First-principles data

PET-OMAD-S (machine-learned potential) predicts that Sc2GaN3 (I4/mmm, tetragonal) (at the lattice parameters of Sc2InN3) has a shear modulus (Hill average) of 106.5 GPa, a Young's modulus (Hill average) of 252.8 GPa, an elastic constant C11 of 319.8 GPa, an elastic constant C12 of -1.30 GPa, an elastic constant C13 of 98.05 GPa and an elastic constant C33 of 187.9 GPa.
PET-OMat-S (machine-learned potential) predicts that HfZrMoN3 (P3m1, trigonal) has a shear modulus (Hill average) of 89.73 GPa, a Young's modulus (Hill average) of 240.1 GPa, an elastic constant C11 of 336.9 GPa, an elastic constant C12 of 205.2 GPa, an elastic constant C13 of 185.3 GPa and an elastic constant C33 of 402.1 GPa.
PBE+D3(BJ) gives ordered GaTe0.5Se0.5 (R3m, rhombohedral) a shear modulus (Hill average) of 17.67 GPa, a Young's modulus (Hill average) of 44.18 GPa, an elastic constant C11 of 79.62 GPa, an elastic constant C12 of 20.09 GPa and an elastic constant C13 of 12.79 GPa.
SevenNet-l3i5 (machine-learned potential) gives ordered AlP0.6As0.4 (R3m, rhombohedral) a shear modulus (Hill average) of 36.93 GPa, a Young's modulus (Hill average) of 95.92 GPa, an elastic constant C11 of 140.4 GPa, an elastic constant C12 of 57.23 GPa, an elastic constant C13 of 44.17 GPa and an elastic constant C33 of 142.2 GPa.
GFN1-xTB (tight binding) gives ordered Sn0.25Ge0.125Si0.625 (Cmm2, orthorhombic) a shear modulus (Hill average) of 31.75 GPa, a Young's modulus (Hill average) of 82.85 GPa, a Poisson's ratio (Hill average) of 0.305, a Vickers hardness (empirical estimate) of 4.794 GPa, a longitudinal speed of sound in a polycrystal of 5.343 km/s and a transverse speed of sound in a polycrystal of 2.832 km/s.
In experiments on InP (F-43m), the shear modulus is 33 GPa, the Young's modulus is 89 GPa, the C11 is 101.1 GPa (zincblende, 300 K), the C12 is 57.6 GPa (single crystal, 298 K) and the C44 is 44.2 GPa (zinc blende, 300 K). GGA-PBE predicts that cubic InP (F-43m, cubic) has a shear modulus (Hill average) of 31.19 GPa, a Young's modulus (Hill average) of 79.60 GPa, an elastic constant C11 of 86.51 GPa, an elastic constant C12 of 45.52 GPa and an elastic constant C44 of 41.34 GPa.
CHGNet 0.3.0 (machine-learned potential) predicts that ordered Hf0.5Zr0.5TaO4 (C222, orthorhombic) has a shear modulus (Hill average) of 20.31 GPa, a Young's modulus (Hill average) of 57.78 GPa, a Poisson's ratio (Hill average) of 0.422, a longitudinal speed of sound in a polycrystal of 4.475 km/s, a transverse speed of sound in a polycrystal of 1.639 km/s and an elastic Debye temperature of 230.4 K.
Experiment gives GaN (P63mc) a shear modulus of 120 GPa (isotropic average), a Young's modulus of 295 GPa (nanoindentation), a C11 of 373 GPa (wurtzite, 300 K), a C12 of 145 GPa (single crystal, 300 K), a C13 of 92 GPa (wurtzite, single crystal, 303 K, resonant ultrasound spectroscopy with laser-Doppler interferometry) and a C33 of 398 GPa (wurtzite). Stillinger-Weber (force field) predicts that wurtzite GaN has a shear modulus (Hill average) of 105.7 GPa, a Young's modulus (Hill average) of 270.8 GPa, an elastic constant C11 of 353.4 GPa, an elastic constant C12 of 140.0 GPa, an elastic constant C13 of 124.0 GPa and an elastic constant C33 of 369.5 GPa.